Calculated properties

compound, space group, case, method, remark, result, expt.
Ba-Mn-Al compound BaMnAl3, Pm-3m, "point defect La(Ba), substituted fraction x = 1/8", PBEsol, doubtful, density of states within about 0.4 eV of the Fermi level 0.422 states/eV per atom, -
Ga2Se2Te, I41md, "point defect Al(Ga), substituted fraction x = 1/12", optPBE-vdW, doubtful: it includes the strain energy of another functional's geometry, substitution energy -0.72 eV, -
LaSeCl, Pnma, "(100) surface, 7.5 Å film", HISS, doubtful: it includes the strain energy of another functional's geometry, surface energy 0.71 J/m², -
AgHgSI, Pmma, -, MS0, -, calculated widest gap near the Fermi level 1.587 eV; calculated gap between filled and empty levels 1.587 eV, -
Pd-Cu compound Pd7Cu5, -, "(100) slab, thickness ≈ 7 Å, indexed as {10-10} in the underlying hexagonal cell", PBEsol, -, lattice constant a 4.282 Å; lattice constant b 10.39 Å; mean distance to the nearest neighbour 2.550 Å; height between the outermost atoms 5.502 Å, -
PtGeS, Pca21, "(100) surface, 11.7 Å film", N12-SX, -, ionization potential 4.98 eV, -
Sr2GeSe4, Ama2, -, HSE06, -, calculated widest gap near the Fermi level 2.789 eV; calculated gap between filled and empty levels 2.789 eV, band gap = 2.0 eV (optical)
Mg2Cd3SeTe4, R3m, "(11-20) surface, 6.8 Å film", HSE12, -, calculated smallest direct gap 2.785 eV, -
MgCu2SiSSe3, Cm, "(010) slab, slab thickness = 11.9 Å", HSE06, -, electron affinity 3.60 eV, -
lanthanum iridium platinum silicide LaIrPtSi2, P4/nmm, "(100) slab, slab thickness = 4.2 Å", PBEsol, -, surface energy 1.71 J/m², -
indium aluminum telluride In2AlTe3, C2/m, -, r2SCAN+D4, -, calculated band gap 1.50 eV, -
Mg-Ga-Al compound MgGa2Al2, I4/mmm, "(100) slab, slab thickness = 8.2 Å", PBEsol+D3(BJ), -, work function 4.35 eV, -
Sr2CaNi7B2, C2/m, "Pt substituting for Ni (6-fold site), 1 in 21", r2SCAN, -, substitution energy -2.00 eV, -
La-Al compound LaAl, Cmcm, "point defect Cd(Al) (4-fold site), Cd doping level: 12.5%", r2SCAN-L, -, density of states within about 0.4 eV of the Fermi level 0.695 states/eV per atom, -
InGaCrAlO6, R3, -, HSE06, -, calculated band gap 3.94 eV, -
Sc4CSeS2, Cmmm, -, r2SCAN, -, density of states within about 0.4 eV of the Fermi level 0.320 states/eV per atom; shear modulus (Hill average) 79.57 GPa; Young's modulus (Hill average) 192.6 GPa; energy of mixing from Sc4CSe3 and Sc4CS3 in the Cmmm structure -31.27 meV/atom; Poisson's ratio (Hill average) 0.210; longitudinal speed of sound in a polycrystal 7.298 km/s, -